Simulation summary

## CdZn3S2Se2 (Cmm2), +0.8% biaxial strain in the (100) plane
DFT (PBEsol) results
direction-averaged hole mass m_h (harmonic mean): 0.269 mₑ
E(ε) − E(0): 0.892 meV per atom
mean in-plane stress σ_∥ (positive = tensile): 0.943 GPa

## HfZrO4 (Pc), -4.5% biaxial strain in the (001) plane, other dimensions held
BLYP results
remark: doubtful
direction-averaged hole mass m_h (harmonic mean): 1.287 mₑ

## InGa4AlN6 (Cm)
r2SCAN meta-GGA results
direction-averaged hole mass m_h (harmonic mean): 0.563 mₑ

## CdPO3 (R3), -1.2% uniaxial strain along [0001]
DFT (PBE) results
remark: doubtful
direction-averaged hole mass m_h (harmonic mean): 5.545 mₑ

## Se3Cl2 (P21/c), -2.4% uniaxial strain along [100]
SCAN results
remark: doubtful
direction-averaged hole mass m_h (harmonic mean): 1.999 mₑ

## AlGa5Sb6 (P3m1), at 1.5 GPa
DFT (PBE) results
direction-averaged hole mass m_h (harmonic mean): 0.054 mₑ

## AlGaAs2 (P3m1)
DFT (PBE) results
direction-averaged hole mass m_h (harmonic mean): 0.145 mₑ

## LiNa3I4 (P-43m)
DFT (PBEsol) results
direction-averaged hole mass m_h (harmonic mean): 1.343 mₑ

## YKO2 (R-3m), on the lattice of KBiO2
DFT (PBEsol) results
remark: doubtful
direction-averaged hole mass m_h (harmonic mean): 1.043 mₑ

## Cd3SeTe2 (P3m1)
TPSS results
direction-averaged hole mass m_h (harmonic mean): 0.162 mₑ

## CuBiSeCl2 (Cmcm), on the lattice of CuBiSCl2
optB88-vdW results
remark: doubtful
direction-averaged hole mass m_h (harmonic mean): 1.199 mₑ

## GeSi2O6 (C222), -1% biaxial strain in the (100) plane
DFT (PBEsol) results
remark: doubtful
direction-averaged hole mass m_h (harmonic mean): 2.735 mₑ

## BiAs5Se2Te7, 2D form, on the lattice of BiSb5Se2Te7
LAK results
direction-averaged hole mass m_h (harmonic mean): 1.085 mₑ

## SrBaH4 (P4/mmm)
TPSS results
direction-averaged hole mass m_h (harmonic mean): 0.378 mₑ

## calcite-type ScBO3 (R-3c)
vdW-DF-cx results
remark: doubtful
direction-averaged hole mass m_h (harmonic mean): 1.696 mₑ

## GeSi5N8 (I-4)
PW91 results
remark: doubtful
direction-averaged hole mass m_h (harmonic mean): 1.335 mₑ

## rhombohedral BiFeO3 (R3c), +0.75% biaxial strain in the (0001) plane
DFT (PBEsol) results
direction-averaged hole mass m_h (harmonic mean): 3.319 mₑ
maximum atom-resolved spin moment: 3.621 μB
E(ε) − E(0): 1.137 meV per atom
mean in-plane stress σ_∥ (positive = tensile): 2.272 GPa
experiment: unstrained BiFeO3 (rhombohedrally distorted perovskite, R3c): ordered moment 4.11 μB (single crystal, for Fe)

## rutile NiF2 (P42/mnm), +1.6% biaxial strain in the (001) plane
PBE+U results
remark: doubtful
direction-averaged hole mass m_h (harmonic mean): 2.117 mₑ

## thortveitite-type In2Ge2O7 (C2/m)
PBE+D3 results
direction-averaged hole mass m_h (harmonic mean): 1.328 mₑ

## ZnMgO2 (Pmmn), +1.2% uniaxial strain along [001]
r2SCAN meta-GGA results
direction-averaged hole mass m_h (harmonic mean): 1.343 mₑ
E(ε) − E(0): 1.085 meV per atom
tension-positive uniaxial stress: 3.092 GPa

## CsSbP2O8 (P-3), +1.6% uniaxial strain along [0001], other dimensions held
r2SCAN meta-GGA results
direction-averaged hole mass m_h (harmonic mean): 2.546 mₑ

## SnTiSr2O6 (P4/m)
PW91 results
direction-averaged hole mass m_h (harmonic mean): 1.112 mₑ

## Cd2SSe (Cm)
DFT (PBEsol) results
direction-averaged hole mass m_h (harmonic mean): 0.233 mₑ

## alpha-Si3N4 (P31c), +2.4% biaxial strain in the (10-10) plane
RPBE results
remark: doubtful
direction-averaged hole mass m_h (harmonic mean): 1.481 mₑ

## Ga3LiNa2S3Se3 (P31c)
DFT (PBE) results
direction-averaged hole mass m_h (harmonic mean): 0.478 mₑ
relative energy taking the P31m atomic ordering with 67% unlike-species pairs as zero: -1.010 meV per atom

## Al4P3As (Amm2), +2.4% uniaxial strain along [010]
rSCAN results
direction-averaged hole mass m_h (harmonic mean): 0.359 mₑ
E(ε) − E(0): 4.801 meV per atom
tension-positive uniaxial stress: 3.022 GPa

## Al8As7Bi (Pmm2)
DFT (PBE) results
remark: doubtful
direction-averaged hole mass m_h (harmonic mean): 0.221 mₑ

## SnSSe, 2D form
MS2 results
direction-averaged hole mass m_h (harmonic mean): 0.503 mₑ

## AlB3N4 (Imm2), at 2 GPa
GFN1-xTB (tight binding) results
remark: doubtful: it relaxed to a cell whose proportions differ from the given one's by over 8%
direction-averaged hole mass m_h (harmonic mean): 1.340 mₑ

## MoWS4 (P-6m2), +3% biaxial strain in the (0001) plane, other dimensions held
PBE+D3(BJ) results
direction-averaged hole mass m_h (harmonic mean): 0.603 mₑ
E(ε) − E(0): 26.54 meV per atom
mean in-plane stress σ_∥ (positive = tensile): 7.910 GPa

## TiSiC2 (P3m1)
DFT (PBEsol) results
direction-averaged hole mass m_h (harmonic mean): 0.589 mₑ

## Hf2PbSnO6 (Amm2), +2% biaxial strain in the (010) plane
DFT (PBE) results
direction-averaged hole mass m_h (harmonic mean): 0.648 mₑ